Within r²SCAN, Rb2SnBrCl5 (I4mm) is found to have a direction-averaged optical dielectric constant of 2.808 and an orientationally averaged refractive index in the long-wavelength limit of 1.676.
CsCl-type ZnRh was studied in GGA-PBEsol, where its density of states within about 0.2 eV of the Fermi energy equals 0.779 states/eV per atom and its ⟨v$_{F}$⟩ equals 4.729 10⁵ m/s.
Within HISS, Al$_{13}$Ge$_{2}$P$_{10}$Sb$_{5}$ (P1) (middle pair) is found to have a theoretical widest gap in the density of states around E$_{F}$ of 0.865 eV and a theoretical HOMO-LUMO gap of 0.423 eV.
Within MACE-MPA-0 (machine-learned potential), ordered LaCoGe$_{0.5}$Si$_{0.5}$ (P4mm) is found to have an elastic stiffness coefficient c$_{44}$ of 22.56 GPa, a Poisson's ratio (Hill) of 0.239, a v$_{L}$ (polycrystal) of 3.730 km s⁻¹, a transverse sound velocity v$_{t}$ of the polycrystalline aggregate of 2.185 km s⁻¹ and an elastic-constant Debye temperature T$_{D}$ of 264.3 K.
Within revTPSS, a Mo substitutional on Cr (MoCr) in GaCr$_{4}$W (F$\bar{4}$3m) (1 in 16) (remark: doubtful: it includes the strain energy of another functional's geometry) is found to have a substitution energy of 0.71 eV.
an AlCo$_{2}$Si(1 1 0) slab (P4/mmm) (3.8 Å film) was studied in PBEsol+DMFT, where its maximum PM-phase persistent d-shell moment equals 0.468 μ_B, its largest equal-time local magnetic moment of any d shell equals 1.405 μ_B and its quasiparticle mass renormalization equals 1.865.
ZrW2MoSe7S (Pm) was studied in HSE06+D3(BJ), where its density of states within about 0.4 eV of the Fermi energy equals 0.157 states/eV per atom.
vacancy-ordered double perovskite Rb2TeI6 (P4/mnc) was studied in HSE, where its theoretical widest gap in the density of states around E$_{F}$ equals 2.154 eV and its theoretical HOMO-LUMO gap equals 2.154 eV. When it is measured, the optical gap is 1.46 eV (300 K, diffuse reflectance).
Within BEEF-vdW, an InCu(10$\bar{1}$0) slab (P6/mmm) (6.1 Å film) is found to have a work function of 4.24 eV.
Neutral antisite Pt on the Sn sublattice (PtSn) (site 1 of 2) in PtSn$_{4}$Se$_{10}$ (P$\bar{3}$m1) (45-atom cell, from the pure elements) was studied in rVV10, where its energy of formation equals -0.41 eV.
Within GGA-PBEsol, a (1 1 0) slab of ZrGeO$_{4}$ (zirconium germanate) (I4$_{1}$/amd) (7.1 Å film) is found to have an electron affinity (EA) of 4.30 eV.
Sc$_{4}$SiSe$_{3}$ (I4/mmm) was studied in HSEsol, where its density of states within about 0.2 eV of the Fermi energy equals 0.325 states/eV per atom.
Within PET-OMAD-S (machine-learned potential), Zn$_{3}$Ag$_{2}$Rh (P4/mmm) is found to have a volume per atom of 14.5 Å³/atom.
IrCo$_{3}$Ti$_{2}$ (Pmn2$_{1}$) was studied in GGA-PBEsol, where its formation energy per atom equals -0.44 eV/atom.
A two-dimensional structure of ordered Hf$_{0.25}$Zr$_{0.25}$Ti$_{0.5}$S$_{2}$ (C2/m) (2 layers) was studied in r²SCAN, where its electron affinity (EA) equals 5.70 eV.
Within r²SCAN, a CoLaGe$_{2}$(0 0 1) slab (Cmcm) (10.5 Å film) is found to have a surface energy σ of 1.07 J m-2.